Q: What does DFT-PBEsol give for IrNiP2Y (space group I-4m2) (remark: without LO-TO splitting)?
A: The highest Γ-point phonon frequency is 418 cm-1.

Task: estimate the HSE06+D3(BJ) result for GaIn3S2Se2 (space group R3m) (pressure: 1.5 GPa) (remark: without LO-TO splitting).
Answer: highest Γ-point phonon frequency 310 cm-1

Q: What does EAM (force field) give for Au2MoPt2 (space group P-3m1) (+2% axial strain along [1-100] at fixed cross-section) (remark: without LO-TO splitting)?
A: The highest Γ-point phonon frequency is 184 cm-1.

Task: estimate the HISS+SOC result for TiNbWAl (space group P4mm) (remark: without LO-TO splitting).
Answer: highest Γ-point phonon frequency 322 cm-1

Q: What does DFT-r2SCAN give for B2F10Li3Na (space group C2/m) ((001) in-plane biaxial strain of -0.5%) (remark: without LO-TO splitting)?
A: The highest Γ-point phonon frequency is 1098 cm-1.

Q: What does PET-OMAD-S (machine-learned potential) give for B2 PtSc (remark: without LO-TO splitting)?
A: The highest Γ-point phonon frequency is 165 cm-1.

Q: What does SG4 give for In2GaAsSb2 (space group P3m1) (+0.75% biaxial strain in the (0001) plane) (remark: without LO-TO splitting)?
A: The highest Γ-point phonon frequency is 211 cm-1.

Task: estimate the vdW-DF2 result for Pd2PtZr (space group P4/mmm) (remark: without LO-TO splitting).
Answer: highest Γ-point phonon frequency 167 cm-1

Q: What does optB86b-vdW give for RbAcS2 (space group P63/mmc) (remark: without LO-TO splitting)?
A: The highest Γ-point phonon frequency is 250 cm-1.

Task: estimate the DFT-HSE06 result for B2Co3Y (space group P6/mmm) (pressure: 15 GPa) (remark: without LO-TO splitting).
Answer: highest Γ-point phonon frequency 660 cm-1

Task: estimate the DFT-r2SCAN result for AsIn4Sb3 (space group P3m1) (remark: without LO-TO splitting).
Answer: highest Γ-point phonon frequency 206 cm-1

Q: What does DFT-PBEsol give for Al3Bi2GaSb2 (space group Fmm2) (-2% uniaxial strain parallel to [010]) (remark: without LO-TO splitting)?
A: The highest Γ-point phonon frequency is 318 cm-1.

Q: What does DFT-HSE06 give for Ti2CuAl3 (space group R-3m) (remark: without LO-TO splitting)?
A: The highest Γ-point phonon frequency is 523 cm-1.

Task: estimate the DFT-r2SCAN result for CuGaO6W2 (space group R3) ((0001) in-plane biaxial strain of +1.6%) (remark: without LO-TO splitting).
Answer: highest Γ-point phonon frequency 659 cm-1

Q: What does DFT-PBEsol give for Ag2Te (space group P6_3/mmc) (remark: without LO-TO splitting)?
A: The highest Γ-point phonon frequency is 156 cm-1.

In experiments on FeSi (cubic B20, P213), the highest zone-centre phonon is 436 cm⁻¹ (Raman scattering).
Task: estimate the DFT-HSE06 result for FeSi (space group Pm-3m) (remark: without LO-TO splitting).
Answer: highest Γ-point phonon frequency 326 cm-1

In the lab, unstrained CSi (3-layer polytype, F-43m) shows a highest zone-centre phonon of 795 cm⁻¹ (Raman).
Q: What does DFT-PBEsol give for 2H-CSi (+4.5% shear, axes [1-100] and [11-20]) (remark: without LO-TO splitting)?
A: The highest Γ-point phonon frequency is 827 cm-1.

Q: What does DFT-PBEsol give for CHfInSc2 (space group P4/mmm) (remark: without LO-TO splitting)?
A: The highest Γ-point phonon frequency is 556 cm-1.

Task: estimate the DFT-PBEsol result for AgPdTi6 (space group Pm-3) (remark: without LO-TO splitting).
Answer: highest Γ-point phonon frequency 288 cm-1

Q: What does DFT-PBEsol give for Nb6W (space group C2/m) (remark: without LO-TO splitting)?
A: The highest Γ-point phonon frequency is 223 cm-1.

Q: What does PBEsol+D3(BJ) give for Al2Cd2Se3Te2 (space group P-3m1) (remark: without LO-TO splitting)?
A: The highest Γ-point phonon frequency is 464 cm-1.

Q: What does DFT-r2SCAN give for LiS2Sc (space group P3m1) (remark: without LO-TO splitting)?
A: The highest Γ-point phonon frequency is 413 cm-1.

Task: estimate the DFT-HSE06 result for LiMgPtSb (space group F-43m) (remark: without LO-TO splitting).
Answer: highest Γ-point phonon frequency 323 cm-1

Task: estimate the PET-OMat-S (machine-learned potential) result for CsNaZn2P2 (space group P-3m1) (remark: without LO-TO splitting).
Answer: highest Γ-point phonon frequency 307 cm-1

Q: What does PET-MAD-S 1.6 (machine-learned potential) give for SnTi2Zn (space group P4/mmm) (remark: without LO-TO splitting)?
A: The highest Γ-point phonon frequency is 280 cm-1.

Q: What does DFT-HSE06 give for InNiSn (space group I4/mmm) (remark: without LO-TO splitting)?
A: The highest Γ-point phonon frequency is 190 cm-1.

Q: What does PET-OMat-S (machine-learned potential) give for HfNb2O8Sr (space group P-3m1) (remark: without LO-TO splitting)?
A: The highest Γ-point phonon frequency is 922 cm-1.

Q: What does DFT-PBEsol give for Mg2ZnCdPt2O8 (space group Imm2) (+0.5% uniaxial strain along [010]) (remark: without LO-TO splitting)?
A: The highest Γ-point phonon frequency is 666 cm-1.

Q: What does r²SCAN+D3(BJ) give for GaInSb2Se2Te4 (space group Pm) (remark: without LO-TO splitting)?
A: The highest Γ-point phonon frequency is 203 cm-1.

Q: What does DFT-PBEsol give for Mo2Nb5V (space group C2) (-4.5% axial strain along [100] at fixed cross-section) (remark: without LO-TO splitting)?
A: The highest Γ-point phonon frequency is 275 cm-1.

Task: estimate the DFT-PBEsol result for Na2PtS2 (space group Immm) (remark: without LO-TO splitting).
Answer: highest Γ-point phonon frequency 354 cm-1

Q: What does DFT-HSE06 give for AsLiO5Zr (space group C2/c) (remark: without LO-TO splitting)?
A: The highest Γ-point phonon frequency is 946 cm-1.